Calculated properties

When wurtzite InSb (P63mc) is calculated with r2SCAN, the density ρ is 5.578 g/cm3, the average nearest-neighbor distance is 2.836 angstrom, the unit cell dimension a is 4.623 angstrom, the lattice parameter c is 7.610 angstrom and the mean Sb-site bond distance (CN = 4) is 2.839 angstrom. Measurements on InSb (P63mc) find a = 4.571, c = 7.522 Å (nanostructure, X-ray diffraction). Measurements on InSb (cubic, F-43m) find a density of 5.775 g/cm³ (300 K).
We ran rev-vdW-DF2 on GeSn2C2 (Imm2) and found that its density ρ is 6.274 g/cm3, its average nearest-neighbor distance is 2.124 angstrom, its unit cell dimension a is 2.989 angstrom, its cell length b is 3.020 angstrom, its lattice parameter c is 39.19 angstrom and its average Sn-site bond length (first coordination sphere) is 2.544 angstrom.
We ran PBEsol on L11 CuNi and found that its density ρ is 9.432 g/cm3, its average nearest-neighbor distance is 2.472 angstrom, its unit cell dimension a is 2.472 angstrom, its lattice parameter c is 12.20 angstrom and its mean Cu-site bond distance (CN = 12) is 2.478 angstrom.
When Zr₂Au (No. 139) is calculated with r2SCAN, the density ρ is 9.935 g/cm3, the average nearest-neighbor distance is 2.986 angstrom, the unit cell dimension a is 3.296 angstrom, the lattice parameter c is 11.68 angstrom and the mean Au-site bond distance (CN = 12) is 3.089 angstrom. Experiment gives it a = 3.28, c = 11.6 Å (C11b).
When bcc Fe (Im-3m) is calculated with PBE, the density ρ is 8.166 g/cm3, the average nearest-neighbor distance is 2.453 angstrom, the unit cell dimension a is 2.832 angstrom and the mean Fe-site bond distance (CN = 8) is 2.453 angstrom. Experiment gives Fe (Im-3m) a density of 7.9 g/cm³ (99.95% pure) and a = 2.866 Å (bcc, polycrystal, 298 K, high-purity vacuum-melted iron).
When Hf₃SiO₈ (No. 65) is calculated with PBEsol, the density ρ is 8.589 g/cm3 and the average nearest-neighbor distance is 1.916 angstrom.
When TmSc (P-6m2) is calculated with PBE, the density ρ is 6.319 g/cm3, the average nearest-neighbor distance is 3.393 angstrom, the unit cell dimension a is 3.433 angstrom, the lattice parameter c is 5.506 angstrom and the mean Sc-site bond distance (CN = 12) is 3.413 angstrom.
We ran PBE+D3(BJ) on HgTe (No. 154) and found that its density ρ is 9.010 g/cm3, its average nearest-neighbor distance is 2.761 angstrom, its unit cell dimension a is 4.523 angstrom, its lattice parameter c is 10.24 angstrom and its mean Te-site bond distance (CN = 2) is 2.761 angstrom. As measured, HgTe (cubic, F-43m) has a density of 8120 kg/m³.